Formula & Symmetry & Case & lab value & Functional & Volume in the local-density approximation [Å³/atom] & E_form calculated within the LDA [eV/atom] \\
\hline
V3CAs & Cmcm & compare: mixture & volume 12.21 Å³/atom (diffraction) & DFT-LDA & 11.44 & -0.608 \\